DFT results

- (1 1 1)-oriented fluorite-type LuH2 surface in Fm-3m, thickness t = 14.5 Å: PBE+D3 calculated E_gap 0.00 eV [experiment: bulk LuH2 (cubic fluorite, Fm-3m): band gap 0 eV (metallic, no gap)]
- Ni2GaAs (nickel gallium arsenide) in Pmn2_1, (0 1 0) face, thickness t = 10.9 Å: r2SCAN calculated E_gap 0.00 eV
- TiO2 (titanium oxide) in Pnma: HSE06 calculated E_gap 4.55 eV [experiment: TiO2 (phase not stated): band gap 3.0 eV (bulk)]
- cubic BaTiO3 in Pm-3m: PBEsol calculated E_gap 1.82 eV [experiment: band gap 3.41 eV (thermal gap from high-temperature equilibrium conductivity (above 600 C), conductivity minimum vs PO2)]